1. Au4In [I4/m]: PBEsol (remark: without LO-TO splitting) top optical phonon 133 cm⁻¹
2. NaAgTa2N4 [P1], at 4 GPa: r2SCAN lattice constant a 5.760 Å, lattice constant b 5.767 Å, lattice constant c 11.39 Å, density 7.802 g/cm³, mean distance to the nearest neighbour 2.034 Å, shortest distance from Na to its first shell of neighbours 2.331 Å
3. LuPo (lutetium polonide) [P63/mmc]: TM volume 29.5 Å³ per atom [measured: LuPo (Fm-3m): volume 29.20 Å³/atom (diffraction)]
4. Heusler Ni2CuSn, at 4 GPa: OFR2 density of states within about 0.2 eV of the Fermi level 0.521 states/eV per atom, mean Fermi velocity 6.389 10⁵ m/s
5. SrCu2SiS4 [P-42c], at 6 GPa: HSE06 change in volume -7.928 %
6. In2Ga2PSb3 [P3m1], at 4 GPa: r2SCAN0 volume 27.3 Å³ per atom
7. In2Ge2O7 (indium germanate) [P43212]: PBEsol (remark: without LO-TO splitting) top optical phonon 876 cm⁻¹
8. CoPt [P-3m1]: TASK net moment 1.17 μB per atom [measured: CoPt (CuAu type, P4/mmm): saturation moment per atom 1 μB (0 K, ordered state)]
9. EuPd2Si2 [P4/nmm]: HSE06 energy of formation -0.83 eV per atom
10. HfSnZnN [Cmcm]: LDA (remark: doubtful: it includes the strain energy of another functional's geometry) energy of formation -0.43 eV per atom
11. TiBi [P63/mmc], started as NiAs type: LAK (remark: doubtful: it includes the strain energy of another functional's geometry) energy relative to the CsCl type structure -291.4 meV/atom
12. CaZnGe2O6 [R-3]: PBEsol volume 12.4 Å³ per atom [measured: CaZnGe2O6 (C2/c): volume 12.01 Å³/atom (298 K, diffraction)]